First-principles data

Ta2Co [I4/mcm] was studied in EAM (force field), where its mean atomic volume equals 15.7 Å^3/atom. Experiment gives it a volume of 15.49 Å³/atom (diffraction). Within MACE-MPA-0+D3(BJ) (machine-learned potential), In5SnBiSb2Te [P1] is found to have an arithmetic mean of the Voigt and Reuss shear moduli of 12.92 GPa, a VRH Young's modulus of 35.06 GPa, a maximum phonon frequency at Γ (simulation cell) of 188.4 cm⁻¹, an energy of mixing ΔE_mix (reference states: In5SnSb3Te and In5SnBi3Te, both in space group P1) of 1.064 meV atom⁻¹, a ν (Hill average) of 0.357 and a polycrystalline longitudinal sound velocity of 3.135 km/s. Within HISS+SOC, Ca2AuAg [P4/mmm] is found to have a mean atomic volume of 25.2 Å^3/atom. ordered C2Ge1.5Si1.5 [Imm2] was studied in r²SCAN+rVV10 (remark: doubtful: it includes the strain energy of another functional's geometry), where its ΔH_f equals 0.44 eV atom⁻¹. Within PBEsol, SnC (tin carbide) [P3m1] ((0001) in-plane biaxial strain of +0.8%) is found to have a lowest zone-center optical phonon frequency (negative if imaginary) of 36.78 cm⁻¹. Within r2SCAN, PtRh [Pmmn] is found to have a v_t (polycrystal) of 2.593 km/s and a θ_D from elastic constants of 353.9 K. MoPt2-type VPt2 was studied in SG4, where its mean atomic volume equals 14.1 Å^3/atom. In experiments on it, the volume is 14.39 Å³/atom (diffraction). ordered Hf0.5Zr0.5S2 [C2/m] (uniaxial [010] strain of -4.5%) was studied in r²SCAN+D3(BJ), where its ΔE vs. the undeformed cell equals 22.38 meV atom⁻¹ and its longitudinal stress in uniaxial tension (+) or compression (−) equals -7.076 GPa.